Simulation summary

Calculations on a (110) film of MgNbCo2 (about 11 Å thick) with HSE06 yield a calculated band gap of 0.0 eV.
Calculations on the (11-20) surface of YZnAsO (R-3m) (7.8 Å film) with PBEsol yield a calculated band gap of 1.2 eV. Measurements on bulk YZnAsO (P4/nmm) find a band gap of 1.9 eV (optical).
With HLE17, we obtain for a 2D sheet of In1 S1 Sb1 Se2 (P3m1) (2L) a calculated band gap of 0.8 eV.
With r2SCAN, we obtain for the (110) surface of MgZn2O3 (C2221) (8.6 Å film) a calculated band gap of 1.8 eV. Experiment gives MgZn2O3 (alloy, P63mc) a band gap of 3.99 eV (film, optical transmission).
With HSE12, we obtain for the (10-10) surface of Nb2RuCo3 (P63/mmc) (8.2 Å film) a calculated band gap of 0.0 eV.
Calculations on ordered Mg0.2Zn0.8O (I4/mmm) with MS-PBEl yield a calculated band gap of 1.4 eV. Experiment gives Mg0.2Zn0.8O (alloy, wurtzite, P63mc) an optical gap of 3.75 eV (film, 300 K, nominal composition, Mg fraction 0.1725 by EDX, Tauc plot of absorption).
Calculations on the Hf1 P2 Sb2 Zr3 (11-20) surface (P3m1) (t_film = 9.5 Å) with HSEsol yield a calculated band gap of 0.0 eV.
Calculations on As4 Bi1 La5 (I4/mmm) with rev-vdW-DF2 yield a calculated band gap of 0.0 eV.
With SOGGA, we obtain for Fe1 Hf1 Mg2 Rh4 (P4/mmm) a calculated band gap of 0.0 eV.
Calculations on Nb2Se3 (P3m1) with r2SCAN+D3(BJ) yield a calculated band gap of 0.0 eV. Measurements on Nb2Se3 (P21/m) find a band gap of 0 eV (a metal, no gap).
Calculations on a (311) surface slab of Ag (thickness ~10 Å, Al replacing the outermost Ag atoms) with HSE06 yield a calculated band gap of 0.0 eV.
With optB88-vdW, we obtain for the (100) surface of BaMg2AgGa (I4mm) (7.0 Å film) a calculated band gap of 0.0 eV.
With PBEsol, we obtain for Ni2Pd4Ge3 (Amm2) a calculated band gap of 0.0 eV.
With HSE06, we obtain for the Fe6 Ni5 Pd1 (010) surface (Cmmm) (t_film = 10.6 Å) a calculated band gap of 0.0 eV.
With HSE06, we obtain for scheelite-type CaMoO4 (I41/a) a calculated band gap of 5.0 eV. Experiment gives it a band gap of 3.79 eV (tetragonal scheelite, powder, UV-vis diffuse reflectance).
Calculations on the Al4 Mn1 Pt2 (10-11) surface (R-3m) (t_film = 10.8 Å) with PBEsol+DMFT yield a calculated band gap of 0.0 eV.
With HSE12, we obtain for the Mn2 Si2 Y1 (100) surface (I4/mmm) (t_film = 3.8 Å) a calculated band gap of 0.0 eV.
With HSE06, we obtain for the (100) surface of Sr2InAs2 (Cmc21) (4.3 Å film) a calculated band gap of 0.0 eV.
With rVV10, we obtain for ordered Sn1.5Ge1.5Cl8 (P1) a calculated band gap of 1.3 eV.
Calculations on the (0001) surface of Sc2Ni6Si (P-3m1) (15.9 Å film) with r2SCAN yield a calculated band gap of 0.0 eV.
With rev-vdW-DF2, we obtain for Cr6 Mo1 Ti4 W1 (I4/mmm) a calculated band gap of 0.0 eV.
Calculations on Ba3FeSn2O9 (P-3m1) with MS-PBEl yield a calculated band gap of 0.0 eV.
Calculations on Ca1 Mg3 O12 Ti4 (Pm) with DD-RSH-CAM yield a calculated band gap of 5.3 eV.
With r2SCAN, we obtain for 2H-ZnS a calculated band gap of 2.8 eV. Experiment gives it a band gap of 3.91 eV (2H, 2 K, gap at Gamma).